Calculated properties

Calculations on rhombohedral GeMgN₂ in R3m with rSCAN (remark: doubtful) yield a hole eff. mass (directional harmonic avg.) of 0.545 m₀.

Calculations on tetragonal O₄ScTa in I4̄m2 (on the lattice of YTaO4) with DFT-PBEsol yield a hole eff. mass (directional harmonic avg.) of 4.343 m₀.

Experimentally, unstrained PbSe (halite, Fm-3m) has a hole mass of 0.34 m_e. Calculations on clausthalite (PbSe) (+2.4% uniaxial strain along [001]) with DFT-PBE yield a hole eff. mass (directional harmonic avg.) of 0.131 m₀, a strain-induced change in total energy of 5.322 meV atom⁻¹ and a uniaxial stress σ (positive in tension) of 2.327 GPa.

Calculations on tetragonal HgMgS₂ in P4̄m2 (+2% biaxial strain in the (001) plane) with PBE+D3 yield a hole eff. mass (directional harmonic avg.) of 0.386 m₀, a strain-induced change in total energy of 2.057 meV atom⁻¹ and an average in-plane stress (σ_xx + σ_yy)/2 (tensile > 0) of 0.678 GPa.

Calculations on cubic AsB in F4̄3m (+1.5% biaxial strain in the (001) plane) with PBE+D4 yield a hole eff. mass (directional harmonic avg.) of 0.222 m₀, a strain-induced change in total energy of 5.700 meV atom⁻¹ and an average in-plane stress (σ_xx + σ_yy)/2 (tensile > 0) of 4.440 GPa.

With DFT-PBE, we obtain for rock-salt NaF in Fm-3m (at 3 GPa) a hole eff. mass (directional harmonic avg.) of 2.317 m₀.

With SCAN, we obtain for trigonal AgS₂Sc in P3m1 a hole eff. mass (directional harmonic avg.) of 0.486 m₀.

With DFT-PBEsol, we obtain for cubic perovskite CdCsF₃ (remark: doubtful) a hole eff. mass (directional harmonic avg.) of 1.050 m₀.

With DFT-PBEsol, we obtain for tetragonal KLiTe in P4/nmm (at 2 GPa) (remark: doubtful) a hole eff. mass (directional harmonic avg.) of 0.590 m₀.

Calculations on CsRb3F4 in Pm-3m with DFT-PBEsol (remark: doubtful) yield a hole eff. mass (directional harmonic avg.) of 1.558 m₀.

Calculations on MgZn2Se2Te in P3m1 (on the lattice of CdZn2Se2Te) with DFT-PBE yield a hole eff. mass (directional harmonic avg.) of 0.248 m₀.

With rev-vdW-DF2, we obtain for orthorhombic BN in Fmm2 (at 1 GPa) a hole eff. mass (directional harmonic avg.) of 0.918 m₀.

Calculations on rhombohedral CGe in R3̄m (+2% uniaxial strain along [1-100]) with r2SCAN+D3(BJ) yield a hole eff. mass (directional harmonic avg.) of 0.289 m₀.

Calculations on wurtzite AlN in P6₃mc (-2.25% biaxial strain in the (0001) plane, other dimensions held) with DFT-r2SCAN yield a hole eff. mass (directional harmonic avg.) of 0.797 m₀.

Calculations on GaAlSb2 in P-4m2 (+1.2% biaxial strain in the (001) plane) with rSCAN yield a hole eff. mass (directional harmonic avg.) of 0.118 m₀, a strain-induced change in total energy of 2.301 meV atom⁻¹ and an average in-plane stress (σ_xx + σ_yy)/2 (tensile > 0) of 1.036 GPa.

Calculations on Ag2AlInTe4 in I-4 with DFT (LDA) yield a hole eff. mass (directional harmonic avg.) of 0.168 m₀, an arithmetic mean of the Voigt and Reuss shear moduli of 16.96 GPa, a VRH-averaged elastic modulus E of 45.97 GPa, a max. Γ phonon freq. (computed cell) of 303.0 cm⁻¹, an energy of mixing ΔE_mix (reference states: AgInTe₂ and AgAlTe₂, both in space group I4̄2d) of 0.810 meV atom⁻¹ and a Voigt-Reuss-Hill Poisson ratio ν_VRH of 0.355.

Calculations on perovskite F₃KZn in Pm3̄m with DFT-PBE (remark: doubtful) yield a hole eff. mass (directional harmonic avg.) of 1.154 m₀.

With SCAN, we obtain for cubic AlP a hole eff. mass (directional harmonic avg.) of 0.364 m₀.

In the lab, GaP (F-43m) shows a hole mass of 0.67 m_e (300 K), a shear modulus of 55.3 GPa (isotropic average of measured elastic constants), a Young's modulus of 142 GPa, a C11 of 141.2 GPa (zincblende, single crystal, 300 K, n-type, 1-8e16 cm-3) and a C12 of 62.53 GPa (single crystal, 300 K). Calculations on zincblende GaP with DFT (LDA) yield a hole eff. mass (directional harmonic avg.) of 0.208 m₀, an arithmetic mean of the Voigt and Reuss shear moduli of 56.19 GPa, a VRH-averaged elastic modulus E of 139.7 GPa, an elastic stiffness constant C11 of 142.9 GPa and an elastic stiffness constant C12 of 64.37 GPa.

With DFT (LDA), we obtain for calcite-type ScBO3 in R-3c (at 4.5 GPa) (remark: doubtful) a hole eff. mass (directional harmonic avg.) of 1.600 m₀.

Calculations on cubic Br₄Na₃Rb in Pm3̄m with PBE+D4 yield a hole eff. mass (directional harmonic avg.) of 1.126 m₀ and an energy of mixing ΔE_mix (reference states: NaBr and RbBr, both in space group Fm3̄m) of 80.01 meV atom⁻¹.

Experiment gives SZn (zincblende, F-43m) at ambient pressure a hole mass of 0.59 m_e (300 K). Calculations on zincblende SZn (at 3 GPa) with AM05 yield a hole eff. mass (directional harmonic avg.) of 0.377 m₀.

When unstrained SiC (3C, F-43m) is measured, the hole mass is 0.45 m_e. Calculations on 3C-SiC in F-43m (-2.4% uniaxial strain along [110]) with DFT-r2SCAN yield a hole eff. mass (directional harmonic avg.) of 0.491 m₀, a strain-induced change in total energy of 9.435 meV atom⁻¹ and a uniaxial stress σ (positive in tension) of -12.42 GPa.

When unstrained TeZn (F-43m) is measured, the hole mass is 0.65 m_e (298 K). With optB86b-vdW, we obtain for sphalerite TeZn (-3.6% biaxial strain in the (001) plane, other dimensions held) a hole eff. mass (directional harmonic avg.) of 0.193 m₀, a strain-induced change in total energy of 26.46 meV atom⁻¹ and an average in-plane stress (σ_xx + σ_yy)/2 (tensile > 0) of -4.439 GPa.